In the lab, TiPtSn (F-43m) shows a = 6.16 Å (diffraction). At the r²SCAN level, half-Heusler TiPtSn in F-43m, no. 216 shows an a of 6.188 Å.

Experiment gives TiOCl (Pmmn) a formation enthalpy of -180 kcal/mol (298 K). According to vdW-DF2, orthorhombic titanium(III) oxychloride in Pmmn, no. 59 has a formation energy of -2.61 eV atom⁻¹.

According to r²SCAN, Cu3Au-type PdCu3 has a cohesive energy E_coh of 4.04 eV atom⁻¹.

Experimentally, ScRh (Pm-3m) has a volume of 16.45 Å³/atom (diffraction). According to B3LYP, B2 ScRh has a cell volume per atom of 17.0 Å³/atom.

In the lab, Ga2Se3 (Cc) shows a = 6.66 Å (diffraction structure determination, on the paper's own axes). According to r2SCAN-L, β-gallium(III) selenide has an a of 6.741 Å, a unit cell dimension b of 11.846 Å, a unit cell dimension c of 6.709 Å and a β of 108.56 degrees.

Experiment gives CuNb3O8 (P21/c) a = 7.536 Å (powder X-ray diffraction, on the paper's own axes). At the PBE level, monoclinic CuNb3O8 in P2_1/c, no. 14 shows an a of 7.626 Å, a unit cell dimension b of 5.074 Å, a unit cell dimension c of 15.478 Å and a β of 107.04 degrees.

At the r²SCAN level, Be3Al2Si6O18 beryl (r2SCAN-D4 optimized structure) shows an electronic dielectric constant of 2.42.

According to r2SCAN+rVV10, tetragonal NaInTe2 in I4/mcm, no. 140 has a formation energy of -0.73 eV atom⁻¹.

As measured, CeTe3 (Ama2) has a volume of 31.13 Å³/atom (diffraction). According to r2SCAN+rVV10, CeTe3 in Cmcm has a cell volume per atom of 31.5 Å³/atom.

In experiments on NbC (Fm-3m), the Debye temperature is 790 K (calorimetric, T³ term of the low-temperature heat capacity). At the LDA level, rock-salt NbC in Fm-3m shows a longitudinal wave velocity vl of 8.89 km s⁻¹, a transverse sound velocity of 5.29 km s⁻¹ and a Debye temperature of 782 K.

At the optB88-vdW level, monoclinic NaSmP2S6 in P2_1/c, no. 14 shows an a of 11.628 Å, a unit cell dimension b of 7.332 Å, a unit cell dimension c of 11.088 Å and a β of 111.44 degrees.

According to LDA, goslarite (ZnSO4·7H2O) has a cell volume per atom of 8.1 Å³/atom.

In the lab, ZrCl2 (phase not stated) shows a formation enthalpy of -120 kcal/mol, or -1.73 eV/atom (single crystal, 298.15 K). At the rVV10 level, 3R-zirconium dichloride shows a formation energy of -1.86 eV atom⁻¹.

At the BEEF-vdW level, dolerophanite (copper oxysulfate) shows a calculated band gap Eg of 0.38 eV.

At the PBE level, β-ferrous sulfate shows a calculated band gap Eg of 0.33 eV.

In the lab, LiAlSi2O6 (C2/c) shows a shear modulus of 72 GPa (spodumene, single crystal, 298 K, isotropic average) and a Poisson's ratio of 0.26 (spodumene, isotropic Voigt-Reuss-Hill average from single-crystal elastic constants). In the lab, LiAlSi2O6 (keatite type, P41212) shows a Young's modulus of 118 GPa (ceramic). At the PBEsol level, α-spodumene (LiAlSi2O6) shows an isotropic shear modulus of 78.5 GPa, an isotropic Young's modulus of 198 GPa, an orientation-averaged Poisson's ratio of 0.261, a C11 of 211 GPa, a C12 of 93.2 GPa and a C13 of 101 GPa.

In experiments on ZnO (P63mc), the shear modulus is 45.6 GPa (ceramic, pore-free), the Young's modulus is 127 GPa, the Poisson's ratio is 0.357 (wurtzite, single crystal, 293 K, Hill average from single-crystal constants, ultrasonic pulse), the C11 is 209.7 GPa (single crystal), the C12 is 117.7 GPa (wurtzite, 298 K) and the C13 is 104.2 GPa (wurtzite). At the HSE06 level, B4 zinc oxide shows an isotropic shear modulus of 46.9 GPa, an isotropic Young's modulus of 127 GPa, an orientation-averaged Poisson's ratio of 0.354, a C11 of 213 GPa, a C12 of 121 GPa and a C13 of 104 GPa.

In the lab, Co2MnSi (Fm-3m) shows a saturation moment per atom of 1.23 μB (L2_1 Heusler). At the vdW-DF2 level, Heusler Co2MnSi shows a total magnetic moment per atom of 1.25 μB per atom.

Experimentally, LiF (Fm-3m) has a bulk modulus of 67 GPa (rocksalt, adiabatic). At the r²SCAN level, LiF in Fm-3m shows a bulk modulus B of 84 GPa.

Measurements on Cs2AgBiCl6 (Fm-3m) find a C44 of 8.55 GPa (single crystal, 293 K, Brillouin light scattering). At the MS2 level, cesium silver bismuth chloride double perovskite shows a C33 of 43.4 GPa, a C44 of 8.3 GPa and a C66 of 8.3 GPa.

Experimentally, Na2ZnSn2S6 (Fdd2) has a band gap of 2.71 eV (orthorhombic). At the G0W0 from PBE level, orthorhombic Na2ZnSn2S6 in Fdd2, no. 43 (r2SCAN+rVV10 optimized structure) shows a calculated direct band gap of 3.17 eV.

In the lab, Cs2Cd3Te4 (Ibam) shows a volume of 37.08 Å³/atom (diffraction). According to r2SCAN0, orthorhombic Cs2Cd3Te4 in Ibam, no. 72 has a cell volume per atom of 39.2 Å³/atom.

According to HSE06+D3, monoclinic LuCd4O(BO3)3 in Cm, no. 8 has a calculated band gap Eg of 3.81 eV.

Experimentally, TiB (Pnma) has a = 6.14, b = 3.06, c = 4.57 Å (polycrystal, Debye-Scherrer X-ray powder diffraction, on the paper's own axes). At the HSE06 level, orthorhombic titanium monoboride in Pnma, no. 62 shows an a of 6.083 Å, a unit cell dimension b of 3.035 Å and a unit cell dimension c of 4.528 Å.